PET-OMat-S (machine-learned potential) predicts that ScSbSe (space group No. 139) has a cell volume per atom of 23.5 Å³/atom.

hybrid DFT (HSE06) predicts that Nb2MoRu9 (space group No. 164) (remark: without LO-TO splitting) has a highest phonon wavenumber at q = 0 (without LO–TO splitting) of 224 1/cm.

DFT (r2SCAN) predicts that La2NBi (space group No. 129) has a formation energy per atom of -1.50 eV/atom.

DFT (r2SCAN) predicts that AuB (space group No. 139) (in the PtB lattice) has a min. optical phonon freq. at Γ (imag. as negative) of 47.26 1/cm.

MACE-MPA-0 (machine-learned potential) predicts that PdAuNiSn (space group No. 156) has a shear modulus (VRH average) of 15.56 GPa, a VRH-averaged elastic modulus E of 44.13 GPa, a C11 of 104.3 GPa, a C12 of 87.27 GPa, a C13 of 66.22 GPa and a C33 of 167.5 GPa.

r2SCAN+D3(BJ)-ATM gives In2SbAlAs4 (space group No. 160) a density of states N(E) averaged over approximately EF ± 0.2 eV of 0.125 states/eV per atom.

DFT (r2SCAN) predicts that YNiAs (space group P-6m2) has a formation energy per atom of -1.18 eV/atom.

hybrid DFT (HSE06) gives AuAg (space group No. 141) a density of states N(E) averaged over approximately EF ± 0.2 eV of 0.238 states/eV per atom and a mean Fermi velocity ⟨vF⟩ of 13.86 10⁵ m/s.

hybrid DFT (HSE06) gives Ag2Ga2SeSTe2 (space group No. 1) a min. optical phonon freq. at Γ (imag. as negative) of 32.60 1/cm.

r2SCAN+D3(BJ)-ATM predicts that Cs5F4Cl (space group No. 12) ([100], [010] shear strain component = +3.38%) has a calculated Eg (direct) of 5.857 eV.

DFT-PBEsol gives Ti2Pt2GeC (space group No. 160) (remark: doubtful) a static relative permittivity of 24.7.

GW (G₀W₀@PBE) predicts that magnesium thioaluminate (MgAl2S4) (space group No. 111) has a calculated band gap of 4.54 eV. Measurements on MgAl2S4 (Pnma) find a band gap of 4.33 eV (single crystal, 13 K, optical absorption).